Computed values

BaPbSn2O6 (Amm2) (biaxially strained by +0.5% in the (001) plane) was studied in PET-OMAD-S+D3(BJ) (machine-learned potential) (remark: without LO-TO splitting), where its top zone-centre optical mode equals 688 cm⁻¹.
InB2PAs2 (P3m1) was studied in DFT-HSE06, where its calculated smallest direct gap equals 0.964 eV.
MnFeNi2 (Pmmm) (biaxially strained by +2.4% in the (001) plane) was studied in WC (remark: not the ground state), where its calculated E_gap equals 0.00 eV.
HgMg3S3Se (P3m1) (on the lattice of HgCd3S3Se) was studied in HSE06@PBE, where its calculated smallest direct gap equals 1.400 eV.
Within DFT (LDA), LiFeH4 (Cmmm) (remark: doubtful: it includes the strain energy of another functional's geometry) is found to have an E_form of -0.08 eV atom⁻¹.
Al2PBr (P-6m2) was studied in rev-vdW-DF2, where its unit cell dimension a equals 3.799 angstrom, its unit-cell edge length c equals 16.34 angstrom, its ρ equals 2.681 g cm⁻³ and its mean nearest-neighbour (NN) spacing equals 2.427 angstrom.
zinc-blende MgTe was studied in PBE+D4, where its average volume per atom equals 33.9 A^3/atom. When MgTe (P63mc) is measured, the volume is 33.00 Å³/atom (diffraction).
Within rVV10, ScGe2GaTe5 (P3m1) is found to have a ρ of 5.617 g cm⁻³, a mean nearest-neighbour (NN) spacing of 2.869 angstrom, a unit cell dimension a of 4.176 angstrom, a unit-cell edge length c of 17.57 angstrom and an average nearest-neighbor distance at the 6-coordinate Ga site of 3.046 angstrom.